Calculated properties

ordered Mg0.8Zn0.2O in I4/m, +1% (100) biaxial strain | DD-PBE0 | calculated minimum direct band gap 6.606 eV
palladium nickel silicide (PdNi3Si4) in Amm2, -2% (100) biaxial strain | r²SCAN | bulk resistivity at room temperature 12.5 μΩ·cm
Hg3S2Se in P63mc | r²SCAN | theoretical density 7.577 g/cm³ | average nearest-neighbor distance 2.586 Å | cell length a 4.250 Å | lattice constant c 20.87 Å | avg. NN distance at the Hg site (4 neighbors) 2.606 Å
Li5In4 in P-3m1 | SCAN+rVV10 (remark: doubtful: it includes the strain energy of another functional's geometry) | ΔEf -0.46 eV atom⁻¹
In3GaSeS3 in Pm, -3% biaxial strain in the (001) plane, other dimensions held | GGA-PBEsol (remark: doubtful: it relaxed to a cell whose proportions differ from the given one's by over 8%) | lowest Γ-point phonon frequency excluding acoustic modes (imaginary reported as negative) 41.66 1/cm
CdSe in R3m | r²SCAN | volume per atom 28.9 Å^3/atom; vs measured: CdSe (P63mc): volume = 28.05 Å³/atom (diffraction)
Mn-Ga-Al compound Mn3Ga2Al in Cmmm | r²SCAN | cell length a 3.797 Å | unit-cell edge length b 11.41 Å | lattice constant c 3.727 Å | theoretical density 6.814 g/cm³ | average nearest-neighbor distance 2.656 Å
Na2ScO6I in R-3 | rVV10 | volume per atom 12.1 Å^3/atom
ordered Ti0.5Hf0.5Ga0.5Al0.5 in Pmmm | MACE-MPA-0 (machine-learned potential) | bulk modulus B 118 GPa
C15b MgYNi4 | LDA | volume per atom 13.3 Å^3/atom
LuTaN2O in Pmc21, on the lattice of LaTaN2O | MACE-MPA-0 (machine-learned potential) (remark: without LO-TO splitting) | top zone-centre optical mode 894 1/cm
Zn-Sc-Pd compound Zn2ScPd3 in P4/mmm | r²SCAN | theoretical density 8.999 g/cm³ | average nearest-neighbor distance 2.696 Å | cell length a 3.246 Å | lattice constant c 8.668 Å | avg. NN distance at the Zn site (14 neighbors) 2.869 Å
HfCu4Pt in F-43m | r²SCAN (remark: without LO-TO splitting) | top zone-centre optical mode 355 1/cm
Ag-Cu-Pd-Sn compound Ag3CuPd2Sn2 in Amm2 | r²SCAN | volume per atom 17.0 Å^3/atom
calcium palladium phosphide (CaPd2P4) in I4/mmm | GGA-PBEsol (remark: without LO-TO splitting) | top zone-centre optical mode 554 1/cm
Ca3AlGa2Si2NbO14 in C2, uniaxial [100] strain of +1% | GGA-PBEsol | strain energy Es 0.409 meV per atom | stress along the uniaxial loading direction (positive for tension) 1.098 GPa